DFT results

- CsCl-type NdZn(110)/cubic Gd₂O₃(110): r²SCAN+rVV10 (remark: this method failed a lab check: work of separation) work of separation 1.84 J/m²
- cubic V₃Ge(100)/fcc Al(111): r²SCAN+rVV10 work of separation 3.18 J/m², shortest nearest-neighbour distance across the interface 2.44 Å, CPD -0.294 eV
- Cmcm ZrSi2(010) on I-42d AgAlSe2(103): r²SCAN+rVV10 with HSE06 band edges (remark: this method failed a lab check: a barrier's change between two metals on one substrate) n-type barrier height 0.717 eV, p-type barrier height 1.60 eV
- GaS on HfSe3: r²SCAN+rVV10 binding energy between the layers 14.5 meV/Å^2, vdW gap width 3.54 Å, interfacial dipole step ΔV 0.00519 eV
- β-Al1.25Ga0.75O3/β-Ga2O3 on β-Al0.5Ga1.5O3(010): a dielectric-dependent hybrid + SOC (remark: this method failed a lab check: barrier for holes) valence band offset Ev(first layer) − Ev(second layer) -0.0414 eV
- I4/mcm SrS2(112) on Pnnm FeSe2(010): r²SCAN+rVV10 work of separation 0.783 J/m², shortest nearest-neighbour distance across the interface 2.38 Å, interface dipole barrier -1.11 eV
- rhombohedral RbErO₂(0001)/hexagonal WSe₂(0001): r²SCAN+rVV10 work of separation 0.292 J/m², shortest nearest-neighbour distance across the interface 3.75 Å, interface dipole barrier -2.63 eV
- IrNi gate on ZrO₂: r²SCAN (remark: a learned potential made the glass; this method failed a lab check: effective work function on HfO₂) effective work function of the metal on the dielectric 4.65 eV
- cubic AlP(100)/tetragonal Pb₂ZrTiO₆(100) [perovskite (110)]: r²SCAN+rVV10 with HSE06 band edges valence band offset Ev(film) − Ev(substrate) 1.27 eV
- cubic perovskite strontium manganite: r²SCAN elastic shear modulus 127 GPa, Young's modulus E 313 GPa
- cubic ZnSe(110)/orthorhombic Sr₂In₂O₅(100): r²SCAN+rVV10 with HSE06 band edges valence band offset Ev(film) − Ev(substrate) 0.530 eV, conduction band offset Ec(film) − Ec(substrate) 0.573 eV
- cubic NaF(100)/tetragonal AgAlSe₂(110): r²SCAN+rVV10 work of separation 0.393 J/m², shortest nearest-neighbour distance across the interface 1.73 Å, interface dipole barrier -1.66 eV
- Pm-3m CsBr(100) on P63/mmc InGaO3(11-20): r²SCAN+rVV10 work of separation 0.454 J/m², shortest nearest-neighbour distance across the interface 2.48 Å, interface dipole barrier 0.180 eV
- orthorhombic CaNb₂O₄(010)/cubic SrCl₂(111): r²SCAN+rVV10 with HSE06 band edges valence band offset Ev(film) − Ev(substrate) 6.62 eV, conduction band offset Ec(film) − Ec(substrate) 2.06 eV
- I4/mmm TiGa3(001) on Pm-3m KZnF3(100): r²SCAN+rVV10 (remark: this method failed a lab check: work of separation) work of separation 1.01 J/m²
- F-43m AlP(110) on P63/mmc YSF(0001), fit 3: r²SCAN+rVV10 with HSE06 band edges valence band offset Ev(film) − Ev(substrate) 1.34 eV, conduction band offset Ec(film) − Ec(substrate) 0.0761 eV
- Sm contact to ZnTe(110): r²SCAN specific interface energy γi -1.90 J/m²
- alpha-rubidium azide: r²SCAN+rVV10 density 2.95 g/cc, ΔE vs. competing phases -36 meV atom⁻¹, atomisation energy per atom 4.04 eV per atom [lab value: density = 2.79 g/cm³ (tetragonal, 298 K)]
- rhombohedral MgB₉N(0001)/tetragonal NiF₂(101): r²SCAN+rVV10 with HSE06 band edges valence band offset Ev(film) − Ev(substrate) 2.36 eV, conduction band offset Ec(film) − Ec(substrate) -1.28 eV
- cubic Sc₃InN(110)/mullite-type Bi₂Al₄O₉(010) interface: r²SCAN+rVV10 with HSE06 band edges (remark: this method failed a lab check: a barrier's change between two metals on one substrate) n-type barrier height 0.157 eV, p-type barrier height 3.70 eV
- tetragonal MnIr(112)/fcc Cu(100), fit 2: r²SCAN+rVV10 work of separation 3.76 J/m², shortest nearest-neighbour distance across the interface 2.48 Å, CPD -0.152 eV
- β-K₂SO₄(100)/hexagonal MoS₂(0001): r²SCAN+rVV10 with HSE06 band edges valence band offset Ev(film) − Ev(substrate) -0.444 eV, conduction band offset Ec(film) − Ec(substrate) 5.69 eV
- GaFe₄Mn in #2: r²SCAN formation energy from the elements -0.05 eV per atom
- rhombohedral BaSiF₆(101̄0)/monoclinic BiVO₄(010): r²SCAN+rVV10 with HSE06 band edges valence band offset Ev(film) − Ev(substrate) -2.80 eV, conduction band offset Ec(film) − Ec(substrate) 4.38 eV
- orthorhombic calcium fluoride: r²SCAN+rVV10 volume per atom 12.1 A^3/atom [lab value: CaF2 (Fm-3m): volume = 13.59 Å³/atom (298 K, diffraction)]
- tetragonal K₂HgO₂(110)/tetragonal MgF₂(101): r²SCAN+rVV10 work of separation 0.741 J/m², shortest nearest-neighbour distance across the interface 2.19 Å, interface dipole barrier -2.16 eV
- Zn(0001)/monolayer MoSSe (S side down) contact: r²SCAN+rVV10 unrelaxed work of adhesion 0.522 J/m², height of the monolayer above the substrate surface 3.03 Å, WF of the contact 4.19 eV, vacuum level change (sheet-covered minus bare surface) -0.256 eV
- Pm-3m Ca3SnO(100) on P63mc AlN(10-10): r²SCAN+rVV10 work of separation 1.65 J/m², shortest nearest-neighbour distance across the interface 1.79 Å, interface dipole barrier -1.36 eV
- P63/mmc Ta2GaC(0001) on Fm-3m Co2MnSi(111): r²SCAN+rVV10 work of separation 5.14 J/m², shortest nearest-neighbour distance across the interface 2.29 Å, CPD 1.29 eV
- tetragonal BaO₂(110)/tetragonal CuInSe₂(101): r²SCAN+rVV10 work of separation 0.453 J/m², shortest nearest-neighbour distance across the interface 1.91 Å, interface dipole barrier -1.62 eV
- SiC(110) (F4̄3m)/cubic SiGe(110): r²SCAN+rVV10 work of separation 2.90 J/m², shortest nearest-neighbour distance across the interface 1.88 Å, interface dipole barrier -0.0551 eV
- calcite CaCO3 in R-3c: r²SCAN+rVV10 bulk modulus B0 87 GPa [lab value: bulk modulus = 76.8 GPa (calcite)]